Calculated properties

[DFT (PBEsol)] Bi1 Ga1 In1 Sb1 (R3m), (2,2) superlattice: ΔHf = 0.01 eV/atom
[rev-vdW-DF2] molybdenum(IV) telluride, atomically thin sheet, bilayer, parallel stacking, Te over Te: E_vac − E_VBM = 5.11 eV
[PBE+D3] Hg1 Pb1 S1 Te1 (P3m1) (remark: doubtful: it includes the strain energy of another functional's geometry): ΔHf = -0.24 eV/atom
[PET-OMat-S (machine-learned potential)] WVO4 (Pnc2): elastic Debye temperature θD = 442.1 K
[optB88-vdW] S1 Se2 Sn4 Te1 (P4/mmm), (1,1) superlattice: average volume per atom = 28.4 Å³ per atom
[rev-vdW-DF2] WS2, sheet, two layers, parallel, S over W: interlayer binding energy of the bilayer = 0.347 J m⁻²
[DFT (PBEsol)] Br1 Cl1 Cs1 I1 Sn1 (P4/mmm), (2,2) superlattice: ΔHf = -1.28 eV/atom
[optB88-vdW] Ge1 Pd2 Si1 (Pmc2₁), (1,1) superlattice: D(E) averaged from about 0.4 eV below to about 0.4 eV above EF = 0.278 states/eV per atom
[EAM (force field)] Ag1 Au1 (P4/nmm), (4,4) superlattice: average volume per atom = 17.0 Å³ per atom
[DFT (PBEsol)] C1 Hf1 N1 Zr1 (C2/m), (1,1) superlattice: ΔHf = -1.52 eV/atom
[DFT (PBE)] Hf2 O8 Sn1 Zr1 (Cmmm), (2,2) superlattice: me* = 0.60 m0
[DFT (r2SCAN)] NiRuSi4 (P4/mmm), 1 + 1 superlattice: D(E) averaged from about 0.4 eV below to about 0.4 eV above EF = 0.329 states/eV per atom
[DFT (PBE)] stannite copper manganese tin sulfide (I4̄2m): D(E) averaged from about 0.4 eV below to about 0.4 eV above EF = 0.161 states/eV per atom, spin polarization near the Fermi level = 12.06 %, largest single-site spin moment (m_max) = 4.114 Bohr magnetons [expt.: ordered moment 4.28 μB (single crystal, for Mn, 2 K, single-crystal neutron diffraction)]
[RPBE] rutile (titanium(IV) oxide): average volume per atom = 10.9 Å³ per atom [expt.: volume 10.41 Å³/atom (diffraction)]
[SevenNet-0 (machine-learned potential)] Al1 N2 Sc1 (P4/mmm): average volume per atom = 10.1 Å³ per atom
[DFT (PBE)] Mg4 S1 Se2 Te1 (I4̄2m): ΔHf = -1.19 eV/atom
[PET-OMat-S+D3(BJ) (machine-learned potential)] Mn1 O6 Sr2 W1 (Fm3̄m): average volume per atom = 13.3 Å³ per atom [expt.: Mn1 O6 Sr2 W1 (P21/c): volume 12.92 Å³/atom (diffraction)]
[DFT (PBEsol)] Bi1 Ga2 In2 P2 Sb1 (P3m1), (1,1) superlattice: ΔHf = 0.01 eV/atom
[PBE+D3(BJ)] Se1 Te1 W1, atomically thin sheet, 180°-twisted bilayer, Te-on-W stacking: lattice parameter a = 3.392 Å, ⟨dNN⟩ = 2.606 Å, out-of-plane distance between the outermost atoms = 10.16 Å, vertical separation of the two layer centers = 6.642 Å
[DFT (PBEsol)] Ag1 Al1 S1 Se1 (P4̄), (2,2) superlattice: harmonic average of the effective mass of holes over crystal directions = 0.532 m0
[r2SCAN+D3(BJ)] Be4 Br6 Cl1 I1 (Pm), (1,1) superlattice: me* = 0.55 m0
[non-SCC DFTB+LJ (tight binding)] BN, sheet, two layers, parallel, N over N: theoretical smallest direct gap = 3.769 eV
[DFT (r2SCAN)] InGaPAs (Pmm2), 3 + 3 superlattice: harmonic average of the effective mass of holes over crystal directions = 0.145 m0, modulus of rigidity (Hill average) = 39.53 GPa, polycrystalline Young's modulus (Hill) = 99.84 GPa, Poisson's ratio (Voigt–Reuss–Hill average) = 0.263, Vickers hardness HV from an empirical formula = 5.969 GPa, polycrystalline longitudinal elastic wave velocity vl = 4.964 km s⁻¹
[GW (G0W0@PBE)] Br6 La1 Y1 (P6̄) (remark: doubtful): theoretical band gap Eg = 6.43 eV